DFT results

In experiments on Ga3AlN4 (alloy, P63mc), the band gap is 3.95 eV (film, 106 nm, 300 K, spectroscopic ellipsometry).
Q: What does HSE06@PBE give for Ga3AlN4 [P-43m]?
A: The computed electronic band gap is 3.40 eV.

Task: estimate the DFT (LDA) result for trigonal Cd2SeTe [No. 156] (biaxial ε∥ = -1%, (11-20) plane).
Answer: lattice constant a 4.377 Å, lattice parameter c 7.134 Å, density ρ 5.988 g/cm3, nearest-neighbor distance averaged over all atoms 2.644 Å, minimum first-shell coordination distance d_min of Te 2.737 Å and first-shell Te bond distance (max.) 2.773 Å